First-principles data

formula, space group, system, experimental value, method, remark, result
trigonal ScAlN2, "P-3m1, #164", -, -, rev-vdW-DF2, -, computed maximum gap around the Fermi energy 0.304 eV; computed E_gap (HOMO-LUMO) 0.304 eV
trigonal Y3Sc2GaN6, "P3m1, #156", "neutral Ga_Sc (site 1 of 2), cell size N_atoms = 36", -, B3LYP, -, computed maximum gap around the Fermi energy 1.903 eV; computed E_gap (HOMO-LUMO) 1.903 eV
rock salt cesium iodide, -, "Se_I, 1 out of 16", "undoped CsI (B2 (CsCl-type), Pm-3m): band gap 6.3 eV", DFT (PBE), -, computed maximum gap around the Fermi energy 3.426 eV; computed E_gap (HOMO-LUMO) 0.000 eV
rhombohedral SrTiO3 (strontium titanium oxide), "R3m, #160", "Bi_Ti, 1 out of 7", "undoped SrTiO3 (Pm-3m): band gap 3.2 eV (powder, photoelectrochemical photocurrent spectrum)", HSE06 hybrid DFT, -, computed maximum gap around the Fermi energy 1.590 eV; computed E_gap (HOMO-LUMO) 1.108 eV; total spin moment m_s of the cell 1 μ_B; maximum atom-resolved spin moment 0.136 μ_B
α-gallium(III) nitride, -, "As_N, 1 out of 18", undoped GaN (P63mc): band gap 3.4 eV (bulk), HSE06@PBE, -, computed maximum gap around the Fermi energy 2.336 eV; computed E_gap (HOMO-LUMO) 2.336 eV
SiP (silicon phosphide), -, atomically thin sheet, -, PBE0@PBE, -, computed maximum gap around the Fermi energy 3.337 eV; computed E_gap (HOMO-LUMO) 3.337 eV
rhombohedral InAl3O6, "R3, #146", "N_O (4-fold site), 16.7% N substitution", -, WC, -, computed maximum gap around the Fermi energy 2.088 eV; computed E_gap (HOMO-LUMO) 0.271 eV
ZnCd2Hg3S3Te3, Cm, "neutral Ar interstitial, 36-atom cell", -, HSE06 hybrid DFT, -, computed maximum gap around the Fermi energy 0.791 eV; computed E_gap (HOMO-LUMO) 0.791 eV
hexagonal La2Si3O9, "P63/m, #176", "neutral V_O (2-fold site), cell size N_atoms = 28", -, DFT (PBE), -, computed maximum gap around the Fermi energy 3.871 eV; computed E_gap (HOMO-LUMO) 3.871 eV
rhombohedral indium sesquioxide, -, "neutral V_O, cell size N_atoms = 30", "undoped In2O3 (corundum type, R-3c): band gap 3.0 eV (approximate)", HSE06@PBE, -, computed maximum gap around the Fermi energy 0.795 eV; computed E_gap (HOMO-LUMO) 0.795 eV
cubic SnSi7, "P-43m, #215", -, -, HSE06@PBE, -, computed maximum gap around the Fermi energy 0.720 eV; computed E_gap (HOMO-LUMO) 0.720 eV
rhombohedral Ge3Si3N8, "R-3m, #166", -, -, GLLB-SC, -, computed maximum gap around the Fermi energy 3.304 eV; computed E_gap (HOMO-LUMO) 3.304 eV
TlInP2S7, C2, "neutral In interstitial, 33-atom cell", -, BLYP, -, computed maximum gap around the Fermi energy 1.296 eV; computed E_gap (HOMO-LUMO) 0.000 eV
rhombohedral PbSnSTe, "R3m, #160", "Ag_Pb, 1 out of 7", -, DFT (PBEsol), -, computed maximum gap around the Fermi energy 0.271 eV; computed E_gap (HOMO-LUMO) 0.000 eV
tetragonal HfZr3O8, "P-4m2, #115", -, -, DFT-LDA, -, computed maximum gap around the Fermi energy 3.960 eV; computed E_gap (HOMO-LUMO) 3.960 eV
trigonal ZrO2 (zirconium oxide), "P-3m1, #164", "N_O, 16.7% N substitution", undoped ZrO2 (phase not stated): band gap 5.68 eV, HSE06@PBE, -, computed maximum gap around the Fermi energy 2.569 eV; computed E_gap (HOMO-LUMO) 1.663 eV; total spin moment m_s of the cell 1 μ_B; maximum atom-resolved spin moment 0.266 μ_B
Al4P2AsSb, R3m, "neutral As-on-Al antisite (next to 4 P), 32-atom cell", -, mBJ, -, computed maximum gap around the Fermi energy 0.380 eV; computed E_gap (HOMO-LUMO) 0.380 eV
orthorhombic Sn2GeSi3N8, "Imm2, #44", "B_Si (4-fold site), 1 out of 6", -, DFT (PBE), "doubtful: the moment doesn't fit the electron count, so bands are partly filled on this k-mesh", computed maximum gap around the Fermi energy 1.055 eV; computed E_gap (HOMO-LUMO) 0.000 eV
orthorhombic lanthanum dititanate, "Cmc21, #36", -, "La2Ti2O7 (monoclinic perovskite, P21): band gap 3.8 eV", HSE06 hybrid DFT, -, computed maximum gap around the Fermi energy 4.399 eV; computed E_gap (HOMO-LUMO) 4.399 eV
BaSrCa2Sn2, Pmn21, "Y substituting for Ca (site 2 of 2), 1 in 8", -, DFT (PBE), -, computed maximum gap around the Fermi energy 0.279 eV; computed E_gap (HOMO-LUMO) 0.000 eV
trigonal Sc2InGaO6, "P-3m1, #164", "neutral V_O (next to 3 Ga and 1 Sc), cell size N_atoms = 30", -, HSE06 hybrid DFT, -, computed maximum gap around the Fermi energy 2.575 eV; computed E_gap (HOMO-LUMO) 2.575 eV
monoclinic Ga2Al2GeO8, "C2/m, #12", -, -, HSE06@PBE, -, computed maximum gap around the Fermi energy 4.595 eV; computed E_gap (HOMO-LUMO) 4.595 eV
trigonal Ga5Al3As8, "P3m1, #156", -, -, r2SCAN meta-GGA, -, computed maximum gap around the Fermi energy 0.934 eV; computed E_gap (HOMO-LUMO) 0.934 eV
cubic BaSr3F8, "Pm-3m, #221", "neutral Ba_i, cell size N_atoms = 24", -, DFT (PBE), -, computed maximum gap around the Fermi energy 5.888 eV; computed E_gap (HOMO-LUMO) 0.411 eV